Simulation summary

Within PBEsol, orthorhombic Zr2RhGa (Pmmm, No. 47) is found to have a calculated E_gap of 0.00 eV.
When SnO (P4/nmm) is measured, the volume is 17.48 Å³/atom (diffraction). α-stannous oxide was studied in rev-vdW-DF2, where its volume per atom equals 19.3 Å³ per atom.
Within PW91, zinc-blende SiGe (F-43m) (remark: doubtful: it includes the strain energy of another functional's geometry) is found to have a total-energy difference E − E_P3m1 of -1.90 meV per atom.
Within PBE, cotunnite-type barium diiodide (+1.5% equibiaxial strain in (001)) (remark: without LO-TO splitting) is found to have a highest Γ-point phonon frequency of 98 1/cm.